First-principles data

α-tantalum by EAM (force field) => compression modulus 192 GPa; vs experiment: bulk modulus = 200 GPa
AlLu<sub>2</sub>LaO<sub>6</sub> (Pmn2<sub>1</sub>) by mBEEF (remark: doubtful) => harmonic mean of the directional hole effective masses 2.648 m_0
Ta<sub>4</sub>Zr (I4/m), substitutional niobium on the tantalum site, substitution level 1/20 by r2SCAN meta-GGA => density of electronic states g(E) within roughly 0.4 eV on either side of the Fermi level 1.286 states/eV per atom
Co4Ni2Al9 (R3) by DFT (PBEsol) => density of electronic states g(E) within roughly 0.4 eV on either side of the Fermi level 0.629 states/eV per atom, enthalpy of mixing ΔH<sub>mix</sub> from the P-3m1 end members Co<sub>2</sub>Al<sub>3</sub> and Ni<sub>2</sub>Al<sub>3</sub> -3.065 meV per atom
(001)-oriented Ga<sub>2</sub>CdGeO<sub>6</sub> surface (C2/c), 10.5 Å thick film by MACE-MPA-0+D3(BJ) (machine-learned potential) => surface energy γ 1.10 J m-2
CsCl-type cobalt monosilicide by WC => density of electronic states g(E) within roughly 0.4 eV on either side of the Fermi level 0.707 states/eV per atom, spin polarization ratio near the Fermi energy -35.29 %, maximum atom-resolved spin moment 0.472 μB
Hf2NiZnN (P4/nmm), (100) surface, 11.9 Å film by SevenNet-0 (machine-learned potential) => surface energy γ 1.13 J m-2
Rh<sub>3</sub>Mn<sub>2</sub>Sb (P-3m1), substitutional vanadium on the manganese site, substitution level 1/12 by r2SCAN meta-GGA => density of electronic states g(E) within roughly 0.4 eV on either side of the Fermi level 0.366 states/eV per atom, spin polarization ratio near the Fermi energy 47.80 %, total spin moment m<sub>s</sub> of the cell 57.95 μB, maximum atom-resolved spin moment 4.000 μB
Ga<sub>4</sub>PtRu<sub>3</sub> (R-3m), substitutional cadmium on the gallium site (14-fold site), substitution level 1/16 by r2SCAN meta-GGA => substitution energy 1.59 eV
potassium tetrachloroaurate (P2<sub>1</sub>/c), substitutional cobalt on the gold site (site 1 of 2), substitution level 1/4 by r2SCAN meta-GGA => total spin moment m<sub>s</sub> of the cell 2 μB, maximum atom-resolved spin moment 1.911 μB
Zr<sub>2</sub>HfSc (Pnma), substitutional titanium on the zirconium site (site 2 of 2), substitution level 1/16 by DFT (PBEsol) => density of electronic states g(E) within roughly 0.4 eV on either side of the Fermi level 1.036 states/eV per atom
ordered Ge<sub>0.375</sub>Sn<sub>0.375</sub>Si<sub>0.25</sub> (Cm) by SevenNet-l3i5 (machine-learned potential) => V/N 26.5 A^3/atom
(010)-oriented ZnCd<sub>2</sub>PbSe<sub>4</sub> surface (Cm), 6.4 Å thick film by HSEsol => IP 5.73 eV
Ca6GaAl (I4/mmm), (100) surface, 7.9 Å film by MACE-MPA-0 (machine-learned potential) => surface energy γ 0.52 J m-2
AlCu<sub>7</sub>Y<sub>2</sub> (P-4m2), neutral copper monovacancy (site 2 of 5), 40 atoms per supercell, pure elements as reference by DFT-LDA (remark: doubtful: it includes the strain energy of another functional's geometry) => E<sub>f</sub> 1.14 eV
CoBaSe<sub>2</sub>O<sub>8</sub> (R-3), neutral fluorine interstitial, supercell size: 36 atoms by HSE06 hybrid DFT => theoretical HOMO-LUMO gap 1.127 eV, total spin moment m<sub>s</sub> of the cell 10 μB, maximum atom-resolved spin moment 3.215 μB